rigid-ion Morse (force field) run on SrAl2SnO6 [P4/mmm] finished: volume = 10.4 Å³/atom
PW91 run on Cd2AsCl [P3m1], +1.2% (0001) biaxial strain finished: volume = 31.2 Å³/atom
LDA run on ordered Ge0.25Si0.75 [Fmm2], +1% (100) biaxial strain finished: volume = 21.5 Å³/atom
MACE-MPA-0 (machine-learned potential) run on simple cubic Sb finished: volume = 30.0 Å³/atom; vs experiment: volume 31.55 Å³/atom (diffraction)
r2SCAN+D4 run on AuSb2 [Fm-3m] finished: volume = 26.3 Å³/atom; vs experiment: volume 24.57 Å³/atom (diffraction)
EAM (force field) run on Al2Cu [I4/mmm], under 3 GPa pressure finished: volume = 13.2 Å³/atom; vs experiment: Al2Cu (I4/mcm) at ambient pressure: volume 14.96 Å³/atom (diffraction)
PBE run on CuMnSb [I-4m2] finished: volume = 18.8 Å³/atom
PBEsol run on ordered Mg0.25Zn0.75O [Amm2], -2.4% (010) biaxial strain finished: volume = 12.1 Å³/atom
PBEsol run on In3P2Sb [P3m1] finished: volume = 28.3 Å³/atom
PET-OMAD-S (machine-learned potential) run on SnSi2O6 [C2] finished: volume = 14.2 Å³/atom
PBEsol run on beta-Sn [I41/amd], +0.5% biaxial strain in the (110) plane finished: volume = 27.0 Å³/atom; vs experiment: unstrained Sn (I41/amd): volume 27.05 Å³/atom (diffraction)
MACE-MPA-0 (machine-learned potential) run on ZB InP, +1% (001) biaxial strain finished: volume = 26.9 Å³/atom; vs experiment: unstrained InP (F-43m): volume 25.41 Å³/atom (diffraction)
Stillinger-Weber (force field) run on Zn6HgTe7 [R3m] finished: volume = 29.1 Å³/atom
r2SCAN run on Ag3PbP7 [P21/m] finished: volume = 20.9 Å³/atom
SevenNet-0 (machine-learned potential) run on ordered In0.625Ga0.375 [C2/m] (remark: doubtful) finished: volume = 24.9 Å³/atom
RPBE run on hexagonal close-packed Ti finished: volume = 17.9 Å³/atom; vs experiment: volume 17.66 Å³/atom (diffraction)
MACE-MPA-0 (machine-learned potential) run on CdCuO2 [R3m], +0.5% uniaxial strain along [0001] finished: volume = 14.3 Å³/atom
PBEsol run on PdTe2 [Pa-3], under 2 GPa pressure finished: volume = 23.4 Å³/atom; vs experiment: PdTe2 (P-3m1) at ambient pressure: volume 23.90 Å³/atom (113 K, diffraction)
PET-OMAD-S (machine-learned potential) run on ordered AgIn0.5Ga0.5S2 [I-4], under 4 GPa pressure finished: volume = 21.2 Å³/atom
PBEsol run on ordered Ta0.5Nb0.5O2 [Cmmm], under 10 GPa pressure finished: volume = 11.3 Å³/atom
PET-OMat-S (machine-learned potential) run on B4Si [R-3m] finished: volume = 9.0 Å³/atom
PET-MAD-S 1.6+D3(BJ) (machine-learned potential) run on TiSi3C4 [P3m1], +0.8% (0001) biaxial strain finished: volume = 11.0 Å³/atom
MACE-MPA-0 (machine-learned potential) run on TiO2(B), -0.75% (100) biaxial strain finished: volume = 12.2 Å³/atom; vs experiment: unstrained TiO2 (P42/mnm): volume 10.41 Å³/atom (diffraction)
PET-MAD-S 1.6+D3(BJ) (machine-learned potential) run on AgGaSTe [R3m] finished: volume = 25.9 Å³/atom
PBE run on ordered Mg0.5Zn0.5O [Cmmm], -1.6% (001) biaxial strain finished: volume = 12.6 Å³/atom
PET-OMat-S (machine-learned potential) run on YScInN3 [P3m1], -1.6% (10-10) biaxial strain finished: volume = 12.8 Å³/atom
PBE run on MnFe3 [Pmm2], -0.8% (010) biaxial strain finished: volume = 10.3 Å³/atom
PBE run on NaAgO [I4/mmm], started as I-4m2 finished: volume = 17.9 Å³/atom; vs experiment: volume 17.43 Å³/atom (diffraction)
PBE run on chalcopyrite CuAlS2 [I-42d] finished: volume = 18.9 Å³/atom; vs experiment: volume 18.38 Å³/atom (diffraction)
r2SCAN run on Ge3C [P63mc] finished: volume = 17.2 Å³/atom
PBEsol run on Ga2CS [P3m1] (remark: doubtful) finished: volume = 15.8 Å³/atom
PBEsol run on Cd3HgTe4 [P3m1] finished: volume = 34.3 Å³/atom